formula	space group	measured	theory	theoretical energy gap [eV]
AgAlGeTe4	#82	-	r²SCAN	0.81
AlSiTe	R-3m	-	HSE	1.49
CaY6Si2S14	P3	-	HSE	3.02
K3Co2F7	#139	-	r²SCAN	1.56
Zr3N4	Pnma	band gap 1.8 eV (optical absorption)	HSE	2.01
AgZn2AlSe4	#121	-	HSE	2.21
Ca3MgTe4	R-3m	-	HSE	2.38
K2PtAs2	#63	-	HSE	0.97
Cr3Si-type trimolybdenum silicide	-	band gap 0 eV (a metal, no gap)	r²SCAN	0.00
olivine magnesium orthosilicate	-	band gap 7.8 eV (forsterite)	HSE	6.70
selenium diiodide	#136	-	DD-r2SCANH with spin-orbit coupling	1.34
Na3SbTe3	#198	-	HSE	2.12